Calculated properties

| formula | symmetry | system | method | remark | result | experiment |
|---|---|---|---|---|---|---|
| K2MoOCl5 | I4mm | -3% [100] uniaxial strain, lateral dimensions fixed | WC | - | net magnetic moment 0.11 μB per atom | - |
| Na4Si3Ge | Pmm2 | (010) in-plane biaxial strain of +1% | r²SCAN | - | density of states within about 0.2 eV of the Fermi level 0.262 states/eV per atom; energy relative to the unstrained cell 1.267 meV/atom; mean in-plane stress, positive in tension 0.852 GPa | - |
| Rb3KCu2Sb2 | Pm | -3.6% [100] uniaxial strain, lateral dimensions fixed | HSE | - | calculated smallest direct gap 1.825 eV | - |
| PtAgCu6 | P4/mmm | - | HSE | - | volume 13.1 Å³ per atom | - |
| CaC2 | I4/mmm | 6 GPa | HSE | - | calculated smallest direct gap 3.387 eV | - |
| MgZn7S4Se4 | P3m1 | - | r²SCAN | - | volume 21.6 Å³ per atom | - |
| D0a MoNi3 | - | (010) in-plane biaxial strain of -1.2% | HSE | - | calculated band gap 0.00 eV | - |
| WZrSe3Te | P-3m1 | - | r2SCAN+rVV10 | - | volume 24.4 Å³ per atom | - |
| C4H10Se | P21 | at 2 GPa | HSE06+D3(BJ) | doubtful: the cell isn't fully relaxed | mean electron effective mass 0.92 electron masses | - |
| C18H10F2N2O4 | P-1 | - | HSE06+D3(BJ) | - | volume 10.1 Å³ per atom | volume = 10.92 Å³/atom (293 K, diffraction) |
| ZrScP4 | P6/mmm | - | DFT-LDA | - | formation energy -0.54 eV per atom | - |
| In2VF6 | C2/m | spins alternating (110) planes | BEEF-vdW | doubtful: it includes the strain energy of another functional's geometry | energy relative to the ferromagnetic start -11.98 meV per V atom | - |